ordered NiGe0.25Si0.75 (space group P21, monoclinic), at 6 GPa by PBEsol => theoretical bandgap energy 0.00 eV
ordered Ba0.5Sr0.5ZrO3 (space group Amm2, orthorhombic), +0.5% uniaxial strain along [001] by SevenNet-l3i5 (machine-learned potential) => ΔE vs. the undeformed cell 0.208 meV per atom, uniaxial stress (tension positive) 0.875 GPa
iridium platinum nickel germanide Ir2PtNiGe4 (space group Pm, monoclinic) by PET-OMat-S (machine-learned potential) (remark: without LO-TO splitting) => ω_max(Γ) 263 cm^-1
strontium lead yttrium oxide SrPbY4O8 (space group Amm2, orthorhombic), on the lattice of SrPbLa4O8 by r2SCAN => theoretical lowest direct band-gap energy E_dir 3.204 eV
Pt3NiGe2Si2 (space group Pm, monoclinic), +1.5% biaxial strain in the (001) plane by PBEsol => N(E) within ~0.2 eV of EF 0.261 states/eV per atom, ΔE vs. the undeformed cell 4.816 meV per atom, mean in-plane stress σ∥ (positive = tensile) 3.608 GPa
GeSi2 (space group P-3m1, trigonal), -2% biaxial strain in the (0001) plane by r2SCAN => electron effective mass m* 0.28 mₑ
SrPbRu2O6 (space group I-42m) by PBE => magnetic moment per atom 0.32 μ_B/atom
tungsten(IV) telluride (WTe2), 2D slab, -0.75% biaxial strain in its plane by PBE+SOC => electron effective mass m* 0.38 mₑ
niobium titanium rhenium sulfide NbTi2ReS8 (space group P3m1, trigonal), on the lattice of NbW2ReS8 by LDA (remark: doubtful) => maximum local spin moment 0.001 μB
CuCl2 (space group Fm-3m) by PBE+D3(BJ) => N(E) within ~0.2 eV of EF 1.566 states/eV per atom, mean Fermi speed 1.695 10⁵ m/s, total energy with respect to the R-3m structure 382.4 meV per atom
Cu3In2AlO6 (space group C2/m), +4.5% uniaxial strain along [001] by PBE => a 14.56 Å, unit-cell parameter b 3.156 Å, lattice parameter c 7.122 Å, ρ_calc 5.809 g/cm³, avg. NN distance rNN 1.937 Å, distance from indium to the closest atom in its first coordination shell 2.182 Å
rubidium nickel oxide Rb4Ni2O5 (space group P21/c, monoclinic) by PBE+U => maximum local spin moment 1.960 μB
ordered Hg0.5Zn0.5S (space group P3m1, trigonal), at 3 GPa by PBE => directional harmonic mean hole mass ⟨1/mh*⟩⁻¹ 0.198 mₑ
ilmenite-type MnNiO3 (space group R-3, rhombohedral), +3% uniaxial strain along [1-100] by r2SCAN (remark: not the ground state) => maximum local spin moment 3.044 μB; vs expt.: unstrained MnNiO3 (R-3): ordered moment = 2.2 μB (for Mn, neutron diffraction)
barium aluminum tantalate (Ba2AlTaO6) (space group P4/mmm, tetragonal), +2% biaxial strain in the (001) plane, other dimensions held by PBEsol => theoretical lowest direct band-gap energy E_dir 1.246 eV
In3Ga2AlN6 (space group Cm) by r²SCAN+D3(BJ) => theoretical bandgap energy 1.09 eV
rocksalt lithium chloride by PBEsol => theoretical bandgap energy 6.08 eV; vs expt.: band gap = 9.5 eV (NaCl structure, approximate value)
scandium copper gallium oxide ScCu2GaO4 (space group P-3m1, trigonal), on the lattice of ScCu2InO4 by MACE-MPA-0 (machine-learned potential) (remark: without LO-TO splitting) => ω_max(Γ) 612 cm^-1
sellaite (magnesium difluoride), on the lattice of FeF2 by MACE-MPA-0 (machine-learned potential) => second-order elastic constant C44 34.26 GPa; vs expt.: unstrained MgF2 (tetragonal, P42/mnm): C44 = 56.4 GPa (single crystal, 298 K)
zirconium niobium nitride Zr4NbN5 (space group R-3m, rhombohedral) by rev-vdW-DF2 => N(E) within ~0.2 eV of EF 0.334 states/eV per atom
NiFe (space group Pmmn), -2% biaxial strain in the (001) plane by PBEsol => a 2.454 Å, unit-cell parameter b 3.334 Å, lattice parameter c 5.175 Å, ρ_calc 8.984 g/cm³, avg. NN distance rNN 2.413 Å, distance from iron to the closest atom in its first coordination shell 2.413 Å; vs expt.: unstrained NiFe (tetrataenite, P4/mmm): density = 8.275 g/cm³ (calculated from cell)
ordered Ta0.5Nb0.5P (space group Imm2, orthorhombic), -1% uniaxial strain along [100] by PBE => average volume per atom 15.9 Å³/atom
strontium hafnium hydride SrHfH6 (space group R-3m, rhombohedral) by revPBE => N(E) within ~0.2 eV of EF 0.064 states/eV per atom
elemental selenium (Se) (space group P3121, trigonal), +0.75% biaxial strain in the (0001) plane by LDA => theoretical lowest direct band-gap energy E_dir 0.484 eV; vs expt.: unstrained Se (P3221): smallest direct gap = 1.95 eV (at an unstated temperature)
hexagonal gallium monophosphide by r²SCAN+D4 (remark: doubtful) => electron effective mass m* 0.19 mₑ; vs expt.: GaP (zincblende, F-43m): electron mass = 0.35 m_e
ordered In0.5Al0.5YN2 (space group P-4m2, tetragonal), -1% uniaxial strain along [100] by HSE06@PBE => theoretical lowest direct band-gap energy E_dir 1.823 eV
zinc palladium oxide ZnPdO2 (space group Pmna, orthorhombic), +2% biaxial strain in the (010) plane, other dimensions held by PBE => electron effective mass m* 0.50 mₑ
silver cobaltite (AgCoO2) (space group R-3m, rhombohedral), on the lattice of NaCoO2 by revPBE (remark: doubtful: the gap is so narrow that the bands may be crossed or inverted) => theoretical bandgap energy 0.14 eV
trimanganese tetroxide (Mn3O4) (space group I41/amd, tetragonal) by HSE06 (remark: not the ground state) => maximum local spin moment 4.007 μB; vs expt.: ordered moment = 4.65 μB (for Mn, the largest, on the Mn²⁺ site, at 4.2 K, by neutron diffraction)
platinum (Pt), +2.4% biaxial strain in the (111) plane by LAK => density of states at the Fermi level 1.798 states/eV per atom, mean Fermi speed 4.105 10⁵ m/s, ΔE vs. the undeformed cell 7.531 meV per atom, mean in-plane stress σ∥ (positive = tensile) 3.567 GPa
carbon dioxide (CO2) (space group P6422, hexagonal) by PBE => enthalpy of formation -0.56 eV/atom
ordered Ba0.5Sr0.5TiO3 (space group Fm-3m, cubic), at 20 GPa by r2SCAN => average volume per atom 11.3 Å³/atom